r²SCAN run on ordered Zn0.375Cd0.625Se0.5Te0.5 (#8) finished: average volume per atom = 29.5 Å^3/atom
EAM (force field) run on TaAg5 (#189) finished: lowest Γ-point phonon frequency excluding acoustic modes (imaginary reported as negative) = 57.38 cm-1
HSE run on Sr2CoGe (#160), -1% [0001] uniaxial strain finished: average volume per atom = 30.4 Å^3/atom
r²SCAN run on Y3AlO6 (R3) finished: me* = 0.62 mₑ
PBEsol+DMFT run on IrCo6 (#166) finished: calculated Eg = 0.00 eV
DFT-LDA run on Nb2CSe2 (#166), (0001) in-plane biaxial strain of +2% (remark: doubtful: the average over energy may be far from the value at the Fermi level itself, and can even change the other way) finished: average DOS within approximately ±0.2 eV of the Fermi level = 0.256 states/eV per atom
GGA-PBEsol run on Sc4FeCo3 (#123) finished: heat of formation = -0.29 eV atom⁻¹
HSE run on IrAsS (#31) finished: calculated Eg = 1.72 eV
r²SCAN run on α-Sn2P2O7 (P21/c) finished: average volume per atom = 15.3 Å^3/atom; vs measured: Sn2P2O7 (P-1): volume = 15.19 Å³/atom (293 K, diffraction)
OFR2 run on AuSnSb (F-43m) finished: average Fermi velocity = 6.629 10⁵ m/s
GGA-PBEsol run on Sr2LuFeO6 (#225), (001) in-plane biaxial strain of +1% (remark: not the ground state) finished: average volume per atom = 12.7 Å^3/atom
SevenNet-0 (machine-learned potential) run on KLi2IrH6 (#164) (remark: without LO-TO splitting) finished: highest-frequency Γ mode without LO–TO splitting = 2096 cm-1